Calculated properties

UB4 (space group P4/mbm)
functional: r2SCAN meta-GGA
spin moment per U atom: 1.82 μ_B

Ba4B11O20F (space group Cmc21, #36)
functional: HSEsol
volume: 12 Å³ per atom
expt.: volume = 12.04 Å³/atom (296 K, diffraction)

2-MnP4 (space group P-1)
functional: DFT (PBE)
volume: 15 Å³ per atom
expt.: volume = 14.61 Å³/atom (diffraction)

Cs3As (space group P63cm, #185)
functional: PBE+D3
calculated energy band gap: 0.1 eV

K3YF6 (space group P21/c)
functional: HSE06 hybrid DFT
remark: the highest of several in any direction
zone-centre longitudinal optic mode frequency: 463 cm⁻¹

Ba6BiB3S12 (space group P21/c)
functional: r2SCANh
calculated energy band gap: 3.5 eV

GaTlTe2 (space group I4/mcm, #140)
functional: optB88-vdW
longitudinal sound velocity: 2.54 km s⁻¹
transverse speed of sound: 1.43 km s⁻¹
θ_D: 148 K
expt.: Debye temperature = 155 K (TlSe type)

orthorhombic CrAg2O4
functional: rev-vdW-DF2
heat of formation: -1.2 eV/atom
expt.: formation enthalpy = -731.5 kJ/mol (298 K, Barin's thermochemical tables)